Within r²SCAN, KCa2LaFe2O6(TeO3) [P21, #4] is found to have an average volume per atom of 14.6 Å³/atom.
Bi2S3 [R-3m, #166] was studied in r²SCAN+D4, where its average volume per atom equals 26.4 Å³/atom. In the lab, Bi2S3 (Pnma) shows a volume of 25.35 Å³/atom (diffraction).
Within r²SCAN, YbOs2P2 [P21/m, #11] is found to have an average volume per atom of 18.2 Å³/atom.
CsK6Lu7Hf5O24 [P1] was studied in r²SCAN, where its average volume per atom equals 17.1 Å³/atom.
V3Ru8Al3Sn2 [Pm-3m, #221] was studied in r²SCAN+rVV10, where its average volume per atom equals 14.0 Å³/atom.
In4GeS3 [I4/mmm, #139] was studied in r²SCAN, where its average volume per atom equals 22.1 Å³/atom.
Within HSE06, cristobalite-type BPO4 [I-4, #82] is found to have an average volume per atom of 10.7 Å³/atom. Measurements on it find a volume of 10.38 Å³/atom (diffraction).
Within HSE06, CuZnGaO2(SO4) [Cc, #9] is found to have an average volume per atom of 20.1 Å³/atom.
Within r²SCAN+U, Sr8ScV3O16 [P-1, #2] is found to have an average volume per atom of 13.5 Å³/atom.
Within r²SCAN, Nb8Fe13Si3 [P-3m1, #164] is found to have an average volume per atom of 13.5 Å³/atom.
Within r²SCAN+D4, Li3Zr2Ir4Te12 [P2/m] is found to have an average volume per atom of 24.7 Å³/atom.
Cs6Tl2ScTe4F23 [P2/m, #10] was studied in r²SCAN+rVV10, where its average volume per atom equals 21.3 Å³/atom.
Within r²SCAN, LuYO2 [R-3m, #166] is found to have an average volume per atom of 17.5 Å³/atom.
Within r²SCAN, ScHfO3(OH) [P21/c, #14] is found to have an average volume per atom of 10.1 Å³/atom.
Ba2Nd2Cd2H [I4/mmm, #139] was studied in r²SCAN+rVV10, where its average volume per atom equals 32.4 Å³/atom.
Within HSE06, K3Ba3NbO7 [R3] is found to have an average volume per atom of 18.7 Å³/atom.
TlBO2 [P41] was studied in r²SCAN+rVV10, where its average volume per atom equals 15.4 Å³/atom. In the lab, TlBO2 (P41) shows a volume of 15.91 Å³/atom (diffraction).
Co3B [I4/mcm, #140] was studied in r²SCAN, where its average volume per atom equals 9.2 Å³/atom. In the lab, Co3B (Pnma) shows a volume of 9.54 Å³/atom (diffraction).
Within r²SCAN, Mg3Co8Ni12B6 [Fm-3m, #225] is found to have an average volume per atom of 10.0 Å³/atom.
V2W4O17 [C2/m, #12] was studied in r²SCAN, where its average volume per atom equals 15.5 Å³/atom.
Within HSE06+D3, ordered Hg0.125Cd0.875Te [F-43m, #216] is found to have an average volume per atom of 33.5 Å³/atom.
Within r²SCAN, Pd3TeO6 [Ia-3, #206] is found to have an average volume per atom of 12.4 Å³/atom.
Sc2SiTe [Cmcm, #63] was studied in r²SCAN, where its average volume per atom equals 22.1 Å³/atom.
LiTcO4 [P-1, #2] was studied in r²SCAN, where its average volume per atom equals 14.2 Å³/atom.
KBa31Ti7PN32 [P1] was studied in r²SCANh, where its average volume per atom equals 21.0 Å³/atom.
Within r²SCAN, Mo5Os4Ir15 [P-6m2, #187] is found to have an average volume per atom of 14.3 Å³/atom.
CsBi6Hf15N12 [P-31m] was studied in r²SCAN, where its average volume per atom equals 17.9 Å³/atom.
Within r²SCAN+rVV10, HfTaOs2 [Fm-3m, #225] is found to have an average volume per atom of 16.3 Å³/atom.
Cu2ZnTiO4 [C2/m, #12] was studied in r²SCAN, where its average volume per atom equals 11.5 Å³/atom.
Be11Al2Si11P24 [P1, #1] (spin-paired calculation) was studied in LAK, where its average volume per atom equals 17.2 Å³/atom.
SrTi3O7 [C2/c, #15] was studied in r²SCAN, where its average volume per atom equals 11.8 Å³/atom.
CeTbSe3 [R3c] was studied in r²SCAN, where its average volume per atom equals 30.7 Å³/atom.